DFT results

| formula | space group | functional | V/N [Å3/atom] | experimental value |
|---|---|---|---|---|
| Cu2ScY | #123 | DFT-PBE | 19.2 | - |
| Mg2PtSi | #194 | DFT-PBEsol | 16.7 | volume = 16.73 Å³/atom (diffraction) |
| Be2BrI3 | #8 | PBE+D3(BJ) | 32.0 | - |
| zinc-blende GeSi | - | GFN1-xTB (tight binding) | 23.1 | - |
| SnSiGe2 | Cm | GFN1-xTB (tight binding) | 25.2 | - |
| S2V | #166 | PBE+D3(BJ) | 16.5 | - |
| AuCu3-type YIn3 | Pm-3m | DFT-PBEsol | 23.6 | volume = 24.33 Å³/atom (diffraction) |
| Ti5Ni3Si8 | Pm | MACE-MPA-0 (machine-learned potential) | 13.7 | - |
| AlCZr2 MAX phase | - | DFT (LDA) | 16.7 | - |
| AsGa2P | #156 | DFT-PBEsol | 21.3 | - |
| CGe3 | #160 | DFT-PBE | 17.8 | - |
| matlockite-type ClFSr | - | SevenNet-l3i5 (machine-learned potential) | 20.4 | volume = 19.74 Å³/atom (diffraction) |
| Cd2S3Zn | #5 | DFT-PBEsol | 22.7 | - |
| PbSSeSn | #123 | DFT (LDA) | 25.4 | - |
| AlAsInSb | #25 | PET-OMAD-S (machine-learned potential) | 28.4 | - |
| AsF6Rb | #148 | DFT-PBEsol | 15.5 | - |